First-principles data

compound & space group & system & method & remark & calculated smallest direct gap [eV] & experimental value \\
\hline
wurtzite AlN & P63mc & at 3 GPa & GW (G0W0 from PBEsol) & - & 5.739 & AlN (wurtzite, P63mc) at ambient pressure: band gap = 6.2 eV (300 K, direct) \\
Pt2 S7 Se1 Sn2 & P3m1 & -1.5% biaxial strain in the (0001) plane & LDA & - & 1.251 & - \\
BaAlSiH & P3m1 & -1% biaxial strain in the (0001) plane & PBE & - & 1.228 & - \\
Pb2 S1 Se5 Sn6 Te2 & Pm & - & PBEsol & - & 0.540 & - \\
orthorhombic MgGeN$_{2}$ & - & +1% biaxial strain in the (100) plane & HSE06@PBE & - & 4.226 & MgGeN2 (Pna21): band gap = 4.28 eV (film, optical transmittance) \\
KGe2Br5 & I4/mcm & - & r²SCAN & - & 2.451 & - \\
delafossite LaCuO$_{2}$ & - & -0.75% biaxial strain in the (0001) plane & HSE06+D3(BJ) & doubtful: the step to a band edge, which was taken from another method's bands, may not hold here & 4.210 & - \\
Si3As4 & P31c & - & PBEsol & - & 0.261 & - \\
O10 Sb1 Ta3 & Pm & - & PBEsol & - & 2.232 & - \\
Mo1 S1 Se1 & P-3m1 & -1.5% uniaxial strain along [11-20] & HSE06@PBE & - & 1.259 & - \\
tetragonal double perovskite Sr2CdWO6 & - & at 10 GPa & HSE06@PBE & - & 4.861 & - \\
In3AlN4 & Pm & -0.75% uniaxial strain along [010] & r²SCAN & - & 0.629 & - \\
3C-SiC & F-43m & - & SCAN & - & 5.065 & smallest direct gap = 5.8 eV (3C, X5v-X1c critical point transition, assigned with band calculation, reflectivity) \\
m-HfO$_{2}$ & - & -1% uniaxial strain along [001] & PBEsol & - & 4.082 & unstrained HfO2 (monoclinic, P21/c): smallest direct gap = 5.61 eV (powder, 300 K, diffuse reflectance) \\
PbHgSeTe & P3m1 & - & HSE06 & doubtful: the gap is so narrow that the bands may be crossed or inverted & 0.402 & - \\
2H-WTe$_{2}$ & - & +0.75% uniaxial strain along [1-100] & HSE06@PBE & - & 1.375 & - \\
O4 Ta1 Y1 & P-4m2 & at 4 GPa & GW (G0W0 from PBE) & - & 4.255 & O4 Ta1 Y1 (C2/c) at ambient pressure: band gap = 5.0 eV (transmittance) \\
ordered Ge$_{1.5}$Si$_{1.5}$N$_{4}$ & R3 & -1.2% uniaxial strain along [0001] & PBEsol & - & 3.141 & - \\
SnSi2C3 & P3m1 & -3% biaxial strain in the (0001) plane & PBE & doubtful: the gap is so narrow that the bands may be crossed or inverted & 1.723 & - \\
Al2 Ca1 Hf1 O6 & I-42m & - & revTPSS & - & 3.162 & - \\
Ag1 La1 O2 & R-3m & - & HSE06@PBE & - & 4.435 & - \\
In3 Lu1 O6 & R3 & - & PBE0 & - & 4.067 & - \\
ordered Si$_{0.625}$Ge$_{0.375}$ & P-43m & -2.25% uniaxial strain along [110] & GW (G0W0 from PBEsol) & - & 0.634 & - \\
Ge1 Sb2 Se4 & - & two-dimensional (2D) nanosheet & rev-vdW-DF2 & doubtful: the gap is so narrow that the bands may be crossed or inverted & 0.416 & - \\
low quartz (SiO$_{2}$) & - & +2% biaxial strain in the (0001) plane, other dimensions held & HSE06@PBE & - & 7.872 & unstrained SiO2 (P42/mnm): optical gap = 8.75 eV (single crystal, 290 K, optical absorption threshold) \\
C1 Ge1 & R-3m & at 1.5 GPa & GLLB-SC & - & 1.943 & - \\
Mo3 S5 Se3 W1 & Cm & +1.5% biaxial strain in the (100) plane & HSE06@PBE & - & 1.921 & - \\
ScAlN2 & R-3m & - & HSE06 & - & 3.890 & - \\
ordered Ge$_{0.5}$Si$_{0.5}$O$_{2}$ & P6$_{3}$mc & - & PBE & - & 4.065 & - \\
Al1 B2 N3 & P6$_{3}$/mmc & at 6 GPa & PBE0@PBE & - & 3.929 & - \\
ordered Ge$_{0.4}$Si$_{0.6}$ & C2/m & - & HSE06@PBE & - & 1.415 & - \\
Cd1 S1 Se4 & Pmn2$_{1}$ & - & PBEsol & - & 0.705 & - \\